We ran HSE06@PBE on ordered Hf0.5Zr0.5O2 (space group P-4m2, #115) (-0.8% equibiaxial strain in (001)) and found that its theoretical Eg is 6.34 eV. When CaMgTe2 (space group P3m1, #156) (+3.6% equibiaxial strain in (0001)) is calculated with GLLB-SC, the theoretical minimum direct band gap is 3.913 eV. When Li2ZnTiH8 (space group P-1) (+1.5% uniaxial strain along [001]) is calculated with PET-OMat-S (machine-learned potential) (remark: doubtful: it relaxed to a cell whose proportions differ from the given one's by over 8%), the strain energy Es is -0.006 meV atom⁻¹ and the uniaxial stress (tension positive) is 0.079 GPa. When ZrTaTe4 (space group P-3m1, #164) ([11-20] axis strained uniaxially by +0.75%) is calculated with DFT (LDA), the mean density of states in a window of roughly ±0.2 eV centred on EF is 0.544 states/eV per atom, the strain energy Es is 0.358 meV atom⁻¹ and the uniaxial stress (tension positive) is 0.668 GPa. When 2H-MoTe2 (space group P63/mmc) (+1.5% biaxial strain in the (0001) plane) is calculated with DFT (LDA), the cell volume per atom is 25.3 A^3/atom. As measured, unstrained MoTe2 (P63/mmc) has a volume of 24.96 Å³/atom (diffraction). When CdHgZn2S4 (space group P3m1, #156) (+3% equibiaxial strain in (0001)) is calculated with HSE06@PBE, the theoretical minimum direct band gap is 1.663 eV. We ran LAK on WVN2 (space group P6_3/mmc, #194) (uniaxial [11-20] strain of +3.6%, laterally clamped) and found that its mean density of states in a window of roughly ±0.2 eV centred on EF is 0.277 states/eV per atom. We ran DFT-PBEsol on ordered W0.5Mo0.5O3 (space group P2_1, #4) ([100] axis strained uniaxially by +1%) and found that its maximum first-shell bond length around oxygen is 2.031 Å and its average Poisson strain is -0.400 %. We ran PBE+U on TlFePO4 (space group C2/c) and found that its lattice parameter a is 6.564 Å, its unit cell dimension b is 7.686 Å, its unit-cell edge length c is 17.98 Å and its conventional unit-cell parameter β is 90.30 deg. When ordered Ge1.5Si1.5N4 (space group Pm, #6) ([100] axis strained uniaxially by +1.5%) is calculated with HSE06@PBE, the theoretical Eg is 4.51 eV. We ran PET-OMAD-S (machine-learned potential) on Sc3InAl2N6 (space group Cm, #8) and found that its lowest zone-center optical phonon frequency (negative if imaginary) is 98.43 1/cm. We ran HSE06@PBE on K2TaNbO6 (space group P4mm, #99) and found that its theoretical minimum direct band gap is 4.284 eV. We ran DFT-PBEsol on Pb6SeS2Te3 (space group P31m) and found that its hole effective mass (harmonic mean over directions) is 0.435 m_0. We ran PET-OMat-S+D3(BJ) (machine-learned potential) on ordered Mg0.5Zn0.5Te (space group Pmn2_1, #31) and found that its cell volume per atom is 30.6 A^3/atom. When InSbSeTe2 (space group R3m, #160) is calculated with PBE+D3(BJ), the mass per unit volume is 6.524 g/cc, the mean nearest-neighbour (NN) spacing is 2.930 Å, the lattice parameter a is 4.185 Å, the unit-cell edge length c is 28.74 Å and the average nearest-neighbor distance at the 6-coordinate In site is 2.913 Å. We ran DFT-PBEsol on Gd2SiMoO8 (space group I-4, #82) (+1.5% equibiaxial strain in (001)) and found that its cell volume per atom is 12.0 A^3/atom. We ran DFT (r2SCAN) on HfSi2 (space group P6/mmm) and found that its formation energy is -0.13 eV/atom. We ran hybrid DFT (HSE06) on ordered Sc0.75Al0.25N (space group Cmmm, #65) and found that its theoretical minimum direct band gap is 1.351 eV. When Ta3WS8 (space group Imm2, #44) is calculated with DFT (LDA), the mean density of states in a window of roughly ±0.4 eV centred on EF is 0.512 states/eV per atom. When PtPdNi2Ge4 (space group Pm, #6) ([010] axis strained uniaxially by -1.2%) is calculated with DFT-PBEsol, the cell volume per atom is 14.6 A^3/atom. We ran DFT-PBE on IrRh2NiAl4 (space group Pmm2) and found that its mean density of states in a window of roughly ±0.2 eV centred on EF is 0.416 states/eV per atom. When ordered Rh2P0.5As0.5 (space group R-3m, #166) is calculated with DFT-PBEsol, the mass per unit volume is 9.882 g/cc, the mean nearest-neighbour (NN) spacing is 2.382 Å, the lattice parameter a is 3.945 Å, the unit-cell edge length c is 19.35 Å and the average nearest-neighbor distance at the 8-coordinate P site is 2.387 Å. We ran bond-order (force field) on ordered CdSe0.5Te0.5 (space group R3m, #160) (-1.2% equibiaxial strain in (0001)) and found that its strain energy Es is 1.715 meV atom⁻¹ and its avg. in-plane stress (+ = tension) is -0.838 GPa. We ran SevenNet-l3i5 (machine-learned potential) on Au4InAg (space group R3) (-1% biaxial strain in the (0001) plane) and found that its strain energy Es is 0.414 meV atom⁻¹ and its avg. in-plane stress (+ = tension) is -0.296 GPa.